With r²SCAN+U, we obtain for the cobalt indium oxide Co₄InO₈ (F4̄3m) (remark: the magnetic order is undecided) a maximum on-site magnetic moment of 1.25 Bohr magnetons, a μ0M of 0.09 T and a ferromagnetic stabilization energy relative to the lowest competing magnetic order of 0.0 meV per magnetic atom. With DFT-r2SCAN, we obtain for the lithium iridium oxide Li₄IrO₅ (I4/m) a maximum on-site magnetic moment of 1.01 Bohr magnetons, a μ0M of 0.00 T and a ferromagnetic stabilization energy relative to the lowest competing magnetic order of -122 meV per magnetic atom. Calculations on WO(PO4) (Pnma) with r²SCAN+rVV10 (remark: the magnetic order is undecided) yield a maximum on-site magnetic moment of 0.42 Bohr magnetons, a μ0M of 0.12 T, a Fermi-level spin polarization magnitude of 96 % and a ferromagnetic stabilization energy relative to the lowest competing magnetic order of 3 meV per magnetic atom. Calculations on the europium magnesium antimonide EuMg₂Sb₂ (P3̄m1) with r²SCAN+rVV10 (remark: the magnetic order is undecided) yield a maximum on-site magnetic moment of 6.92 Bohr magnetons, a μ0M of 0.00 T and a ferromagnetic stabilization energy relative to the lowest competing magnetic order of 0.0 meV per magnetic atom. In the lab, EuMg2Sb2 (P-3m1) shows a saturation moment per atom of 1.4 μB (trigonal CaAl2Si2-type, single crystal, in a saturating field, 1.8 K, isothermal magnetization up to 5.5 T). With DFT-r2SCAN, we obtain for the cesium manganese arsenide CsMnAs (P4/nmm) a maximum on-site magnetic moment of 4.11 Bohr magnetons, a μ0M of 0.00 T and a ferromagnetic stabilization energy relative to the lowest competing magnetic order of -322 meV per magnetic atom. Experimentally, it has an ordered moment of 4.07 μB (powder, for Mn, 10 K, neutron diffraction). Calculations on PbFCl-type GdOCl with DFT-r2SCAN yield a maximum on-site magnetic moment of 6.86 Bohr magnetons, a μ0M of 0.00 T and a ferromagnetic stabilization energy relative to the lowest competing magnetic order of -4 meV per magnetic atom. With DFT-r2SCAN, we obtain for the potassium iron oxide K₂Fe₄O₇ (P3̄1m) a maximum on-site magnetic moment of 3.85 Bohr magnetons, a μ0M of 0.00 T and a ferromagnetic stabilization energy relative to the lowest competing magnetic order of -392 meV per magnetic atom. With DFT-PBE, we obtain for the Ta-Cr-Al compound Ta₂Cr₃Al₁₅ (Fmmm) a maximum on-site magnetic moment of 1.73 Bohr magnetons, a μ0M of 0.00 T, a Fermi-level spin polarization magnitude of 0.0 % and a ferromagnetic stabilization energy relative to the lowest competing magnetic order of -38 meV per magnetic atom. With DFT-r2SCAN, we obtain for NaMoNF3 (Cc) a maximum on-site magnetic moment of 0.41 Bohr magnetons, a μ0M of 0.00 T and a ferromagnetic stabilization energy relative to the lowest competing magnetic order of -8 meV per magnetic atom. Calculations on Ta2VO3 (Imma) with DFT-PBE yield a maximum on-site magnetic moment of 0.68 Bohr magnetons, a μ0M of 0.00 T, a Fermi-level spin polarization magnitude of 0.0 % and a ferromagnetic stabilization energy relative to the lowest competing magnetic order of -6 meV per magnetic atom. Calculations on the chromium vanadium fluoride Cr₂VF₆ (P4₂/mnm) with r²SCAN+U+rVV10 (remark: the magnetic order is undecided) yield a maximum on-site magnetic moment of 3.15 Bohr magnetons, a μ0M of 0.30 T and a ferromagnetic stabilization energy relative to the lowest competing magnetic order of -4.4 meV per magnetic atom. Calculations on CuFe2O4 (C2/c) with DFT-r2SCAN yield a maximum on-site magnetic moment of 3.77 Bohr magnetons, a μ0M of 0.16 T and a ferromagnetic stabilization energy relative to the lowest competing magnetic order of -214 meV per magnetic atom. Experimentally, CuFe2O4 (phase not stated) has a saturation magnetisation of 0.17 T (298 K). With DFT-r2SCAN, we obtain for the Y-Co compound Y₁₂Co₇ (Im3̄) a maximum on-site magnetic moment of 1.88 Bohr magnetons, a μ0M of 0.03 T, a Fermi-level spin polarization magnitude of 42 % and a ferromagnetic stabilization energy relative to the lowest competing magnetic order of 9 meV per magnetic atom. With PBE+U, we obtain for FeAlRh2O6 (P-6m2) a maximum on-site magnetic moment of 3.53 Bohr magnetons and a μ0M of 0.00 T. Calculations on the potassium manganese vanadium oxide K₂MnVO₄ (Pc) with r²SCAN+U yield a maximum on-site magnetic moment of 3.95 Bohr magnetons, a μ0M of 0.00 T and a ferromagnetic stabilization energy relative to the lowest competing magnetic order of -15 meV per magnetic atom. Calculations on YCoNi (Imma) with DFT-r2SCAN yield a maximum on-site magnetic moment of 1.56 Bohr magnetons, a μ0M of 0.00 T, a Fermi-level spin polarization magnitude of 0.0 % and a ferromagnetic stabilization energy relative to the lowest competing magnetic order of -13 meV per magnetic atom. With r²SCAN+U, we obtain for the manganese palladium fluoride Mn₂PdF₆ (P4₂/mnm) a maximum on-site magnetic moment of 4.22 Bohr magnetons, a μ0M of 0.00 T and a ferromagnetic stabilization energy relative to the lowest competing magnetic order of -63 meV per magnetic atom. With DFT-r2SCAN, we obtain for the cesium copper beryllium fluoride Cs₂CuBeF₆ (P2₁/m) a maximum on-site magnetic moment of 0.74 Bohr magnetons, a μ0M of 0.00 T and a ferromagnetic stabilization energy relative to the lowest competing magnetic order of -2 meV per magnetic atom. Calculations on WIBr₂ (Cmcm) with r²SCAN+U+rVV10 yield a maximum on-site magnetic moment of 2.01 Bohr magnetons, a μ0M of 0.00 T and a ferromagnetic stabilization energy relative to the lowest competing magnetic order of -190 meV per magnetic atom. Calculations on the Np-Ir-Sn compound Np₂Ir₃Sn (P6₃/mmc) with DFT-r2SCAN yield a maximum on-site magnetic moment of 3.51 Bohr magnetons, a μ0M of 0.00 T, a Fermi-level spin polarization magnitude of 0.0 % and a ferromagnetic stabilization energy relative to the lowest competing magnetic order of -22 meV per magnetic atom. With r²SCAN+rVV10, we obtain for the cesium copper oxide Cs₃Cu₂O₄ (Cmcm) a maximum on-site magnetic moment of 0.58 Bohr magnetons, a μ0M of 0.00 T and a ferromagnetic stabilization energy relative to the lowest competing magnetic order of -2 meV per magnetic atom. With r²SCAN+U, we obtain for Li9Fe5F20 (C2) (remark: the magnetic order is undecided) a maximum on-site magnetic moment of 4.04 Bohr magnetons, a μ0M of 0.34 T and a ferromagnetic stabilization energy relative to the lowest competing magnetic order of 0.0 meV per magnetic atom. Calculations on the potassium chromium molybdenum fluoride KCrMoF₆ (I4̄m2) with DFT-r2SCAN yield a maximum on-site magnetic moment of 3.09 Bohr magnetons, a μ0M of 0.00 T and a ferromagnetic stabilization energy relative to the lowest competing magnetic order of -52.3 meV per magnetic atom. With r²SCAN+rVV10, we obtain for the potassium rhenium iodide K₂ReI₆ (P2₁/c) a maximum on-site magnetic moment of 2.12 Bohr magnetons, a μ0M of 0.00 T and a ferromagnetic stabilization energy relative to the lowest competing magnetic order of -14 meV per magnetic atom. Calculations on the lanthanum gallium germanide La₂GaGe₂ (Cmcm) with DFT-r2SCAN yield a maximum on-site magnetic moment of 0.18 Bohr magnetons, a μ0M of 0.05 T, a Fermi-level spin polarization magnitude of 10 % and a ferromagnetic stabilization energy relative to the lowest competing magnetic order of 5 meV per magnetic atom. With DFT-r2SCAN, we obtain for the sodium titanium fluoride Na₃Ti₄F₁₈ (R3̄) (remark: the magnetic order is undecided) a maximum on-site magnetic moment of 0.65 Bohr magnetons and a μ0M of 0.03 T. Calculations on the potassium iron oxide K₃FeO₄ (P2₁/m) with DFT-r2SCAN yield a maximum on-site magnetic moment of 2.07 Bohr magnetons, a μ0M of 0.00 T and a ferromagnetic stabilization energy relative to the lowest competing magnetic order of -1 meV per magnetic atom. With DFT-r2SCAN, we obtain for CsPd3S4 (P6/mmm) a maximum on-site magnetic moment of 0.17 Bohr magnetons, a μ0M of 0.05 T, a Fermi-level spin polarization magnitude of 92 % and a ferromagnetic stabilization energy relative to the lowest competing magnetic order of 2 meV per magnetic atom. With r²SCAN+U, we obtain for MnBaAsF (P4/nmm) a maximum on-site magnetic moment of 4.29 Bohr magnetons, a μ0M of 0.00 T and a ferromagnetic stabilization energy relative to the lowest competing magnetic order of -265.7 meV per magnetic atom. Experiment gives MnBaAsF (P4/nmm) an ordered moment of 3.65 μB (tetragonal ZrCuSiAs-type, for Mn, 4 K, neutron powder diffraction). With DFT-r2SCAN, we obtain for the Zr-Mn-Fe compound ZrMnFe₄ (F4̄3m) a maximum on-site magnetic moment of 3.71 Bohr magnetons, a μ0M of 1.70 T, a Fermi-level spin polarization magnitude of 60 % and a ferromagnetic stabilization energy relative to the lowest competing magnetic order of 130 meV per magnetic atom. Calculations on the sodium nickel iron oxide Na₂NiFe₂O₅ (P2₁/m) with r²SCAN+U (remark: the magnetic order is undecided) yield a maximum on-site magnetic moment of 4.02 Bohr magnetons, a μ0M of 0.23 T and a ferromagnetic stabilization energy relative to the lowest competing magnetic order of -42 meV per magnetic atom. Calculations on the Co-Be compound CoBe₃ (P3m1) with DFT-r2SCAN yield a maximum on-site magnetic moment of 1.58 Bohr magnetons, a μ0M of 0.00 T, a Fermi-level spin polarization magnitude of 0.0 % and a ferromagnetic stabilization energy relative to the lowest competing magnetic order of -9 meV per magnetic atom.